Compound, Symmetry, Case, Method, Remark, Result, experiment
rhombohedral Ag6InLiO4, "R-3m, rhombohedral", -, PBE, -, E_f -0.34 eV per atom, -
tetragonal Ru2NbTi, "P4/mmm, tetragonal", -, PBE, -, DOS within ~0.2 eV of EF 0.798 states/eV per atom; mean Fermi velocity ⟨vF⟩ 3.381 10⁵ m/s, -
Sb8Se6Te3S3, -, atomically thin sheet, PET-OMat-S (machine-learned potential), -, E_f -0.20 eV per atom, -
orthorhombic NbTiSi2, "Immm, orthorhombic", "(100) surface plane, 5.4-Å-thick slab", PBE, -, electron work function 4.08 eV, -
monoclinic PTeAsSe2, "Cm, monoclinic", "atomically thin sheet, 1-layer-thick film", HSE06@PBE, doubtful, E_vac − E_CBM 4.20 eV, -
monoclinic NiCoFe, "P2/m, monoclinic", "(001) surface plane, 6.1-Å-thick slab", PBE, -, mean nearest-neighbor separation 2.457 Å; separation of the film's two opposite outermost atomic planes 4.060 Å; smallest interatomic separation 2.452 Å, -
Mg2CdZnO4, R3m, "(11-20) surface, 4.7 Å film", PBE, -, surface energy per unit area 1.33 J m-2, -
hexagonal SnO2, "P6_3mc, hexagonal", "atomically thin sheet, 2L", GLLB-SC, -, electron band mass 0.35 m₀, -
cubic Si5Ge3, "P-43m, cubic", -, PBE, -, highest phonon frequency at q = 0 for the cell used in the calculation 455.7 cm-1, -
zinc-blende CdTe, F-43m, -, bond-order (force field), -, modulus of rigidity (Hill average) 15.76 GPa; VRH Young's modulus 41.39 GPa; elastic constant C11 51.97 GPa; elastic constant C12 29.48 GPa; elastic constant C44 19.75 GPa; ν_VRH 0.313, "shear modulus 14.2 GPa, Young's modulus 37 GPa (zincblende), C11 53.8 GPa (single crystal, 300 K), C12 37.4 GPa (293 K), C44 19.6 GPa (zincblende, 77 K), Poisson's ratio 0.41 (zincblende)"
monoclinic SrBa2Si6, "C2/m, monoclinic", "(010) surface plane, 6.0-Å-thick slab", r2SCAN+D4+SOC, doubtful: it includes the strain energy of another functional's geometry, surface energy per unit area 0.66 J m-2, -
monoclinic CrCuO2, "C2/m, monoclinic", -, HSE03, -, calculated widest gap in the density of states around EF 2.992 eV; calculated gap between the highest occupied and lowest unoccupied levels 2.992 eV; largest atomic spin magnetic moment 2.843 Bohr magnetons, "CrCuO2 (R-3m): ordered moment 2.8 μB (single crystal, for Cr, 5 K, neutron diffraction); CrCuO2 (R-3m): band gap 3.2 eV"